DFT results

| crystal | symmetry | case | theory | remark | work function [eV] | experiment |
|---|---|---|---|---|---|---|
| L12 ZnPt<sub>3</sub> | Pm-3m | (111) face, film thickness 6.8 Å | RPBE | - | 5.03 | - |
| Nb2WCN2 | P3m1 | (11-20) surface, 4.4 Å film | r2SCAN meta-GGA | - | 4.04 | - |
| fcc cobalt | - | (001) face, film thickness 8.7 Å | RPBE | - | 3.71 | Co (fcc, Fm-3m): work function = 5 eV |
| FeB-type manganese monoboride | - | (001) face, film thickness 6.2 Å | GGA-PBE | - | 4.74 | - |
| WC-type tantalum mononitride | - | (11-20) face, film thickness 4.4 Å | GGA-PBE | - | 4.20 | TaN (phase not stated): work function = 4.3 eV (film, approximate, gate metal) |
| Al1 Si2 Y2 | Immm | (100) face, film thickness 6.1 Å | GGA-PBEsol | - | 3.66 | - |
| CaF2-type nickel disilicide | - | (111) face, film thickness 12.4 Å | DFT-LDA | - | 4.70 | NiSi2 (Fm-3m): work function = 5.03 eV |
| Al1 Ge1 Sr1 | P-6m2 | (11-20) face, film thickness 8.7 Å | DFT-LDA | - | 3.91 | - |
| 1T-vanadium ditelluride | - | nanosheet, 1 monolayer | PBE+D3(BJ) | - | 4.49 | VTe2 (P-3m1): work function = 4.7 eV (film, 1 layer, (001) face, 300 K, synchrotron photoemission) |
| L12 Pd<sub>3</sub>Sn | Pm-3m | (111) face, film thickness 9.2 Å | SCAN | - | 4.81 | - |
| WSn2 | P6222 | (0001) surface, 12.5 Å film | SCAN | - | 4.20 | - |
| NiGe (nickel germanide) | - | (001)-cut slab, ~9 Å thick, outermost Ge replaced by Al | r2SCAN meta-GGA | - | 4.04 | - |
| hcp palladium | - | (10-10) face, film thickness 14.1 Å | PW91 | - | 5.27 | Pd (fcc, Fm-3m): work function = 4.97 eV (photoelectric) |
| 4Hb-tantalum diselenide | P6<sub>3</sub>/mmc | nanosheet, layer count 2 | PBE+D3(BJ) | doubtful | 5.39 | - |
| NbFeSb | F-43m | (110) surface, 8.4 Å film | r2SCAN meta-GGA | doubtful | 4.15 | - |
| MoP (molybdenum phosphide) | P6<sub>3</sub>/mmc | (10-10) face, film thickness 5.5 Å | PW91 | - | 4.79 | - |